First-principles data

| Compound | Symmetry | Case | Theory | Remark | Calculated band gap [eV] | measured |
|---|---|---|---|---|---|---|
| Y3Sc2Al3O12 garnet | - | with r2SCAN cell and atomic positions | CAM-B3LYP | - | 9.41 | band gap = 6.0 eV (garnet, 298 K) |
| NaSc(SeO3)2 | Pnma | with r2SCAN cell and atomic positions | r2SCANh | - | 5.15 | optical gap = 5.5 eV (298 K, UV-vis diffuse reflectance) |
| sphalerite zinc telluride | - | - | GGA-PBEsol | - | 1.23 | band gap = 2.25 eV (sphalerite, at Γ) |
| CaFeSi2O6 | C2/c | - | B3LYP | - | 3.84 | - |
| potassium metasilicate | P2_1/c | - | GGA-PBE | it relaxed far from the starting structure | 3.75 | - |
| KV2O4(IO3)3 | Ima2 | - | optB86b-vdW | - | 1.48 | - |
| indium(I) bromide | Cmcm | - | PBE0 | - | 2.35 | band gap = 2.13 eV (single crystal, 2 K, wavelength-modulated absorption) |
| α-molybdenum trioxide | Pnma | geometry optimized at the r²SCAN+rVV10 level | G0W0 from r2SCAN | - | 3.63 | band gap = 2.9 eV (direct) |